Simulation summary

Within PET-MAD-S 1.6 (machine-learned potential), Ag2CuSn in P21/m is found to have a shear modulus (Hill average) of 21.54 GPa, a Young's modulus (Hill average) of 59.73 GPa, a Poisson's ratio (Hill average) of 0.386, a longitudinal speed of sound in a polycrystal of 3.491 km/s, a transverse speed of sound in a polycrystal of 1.503 km/s and an elastic Debye temperature of 195.4 K.
A (100) slab of monoclinic aluminum niobate (film 5.8 angstroms in thickness) was studied in vdW-DF-cx, where its electron affinity equals 3.95 eV.
Within r2SCAN+rVV10, TaNbCo6 in P-6m2 is found to have a density of states within about 0.4 eV of the Fermi level of 0.857 states/eV per atom.
A (010) slab of GeSiO4 in Cmmm, no. 65 (film 6.1 angstroms in thickness) was studied in PBEsol, where its ionization potential equals 8.00 eV.
Hf2TiCN2 in Imm2, no. 44 was studied in PBE, where its volume equals 11.4 Å³ per atom.
Na4Ag4Se2TeS in I4mm was studied in PBE (remark: doubtful: it includes the strain energy of another functional's geometry), where its energy of formation equals -0.55 eV per atom.
Molybdenum-site antimony (SbMo) in TiMoN2 in P-6m2, no. 187 (doped with 25% antimony) was studied in LDA, where its density of states within about 0.4 eV of the Fermi level equals 0.422 states/eV per atom.
Within PBE+D3, a neutral selenium monovacancy (VSe) (next to 4 Cd) in Cd2Zn2S3Se in P3m1, no. 156 (48-atom supercell, referenced to the pure elements) (remark: doubtful: it includes the strain energy of another functional's geometry) is found to have a defect formation energy of 1.43 eV.
SnSi3 in Fmm2, no. 42 was studied in r2SCAN, where its volume equals 24.7 Å³ per atom.
Within PET-OMat-S (machine-learned potential), BC8 germanium is found to have a volume of 21.8 Å³ per atom. In the lab, Ge (Fd-3m) shows a volume of 22.63 Å³/atom (298 K, diffraction).
Within r2SCAN, arsenic-site silicon (SiAs) in silver thioarsenite in R3c, no. 161 (doped with 16.7% silicon) is found to have a mean distance from the doped site to its 3 nearest neighbours of 2.131 Å and a change in volume per atom of 0.536 %.
Within revPBE, a neutral molybdenum-on-tantalum antisite (MoTa) in MoTaTe4 in P-6m2, no. 187 (24-atom supercell, referenced to the pure elements) (remark: doubtful: it includes the strain energy of another functional's geometry) is found to have a defect formation energy of 0.03 eV.
A (100) slab of WRuN in P4/nmm, no. 129 (film 7.1 angstroms in thickness) was studied in PBE+rVV10L (remark: doubtful: it includes the strain energy of another functional's geometry), where its surface energy equals 3.06 J/m².
Within MACE-MPA-0 (machine-learned potential), Fe7Co5NiPt in Amm2, no. 38 is found to have a volume of 12.1 Å³ per atom.
Within LDA, a (001) slab of AuCuSn2 in Pnnm, no. 58 (film 4.3 angstroms in thickness) (remark: doubtful: it includes the strain energy of another functional's geometry) is found to have a surface energy of 1.12 J/m².
A (11-20) slab of iron monoantimonide in P6_3/mmc, no. 194 (film 8.0 angstroms in thickness) was studied in PBE, where its net moment equals 0.95 μB per atom.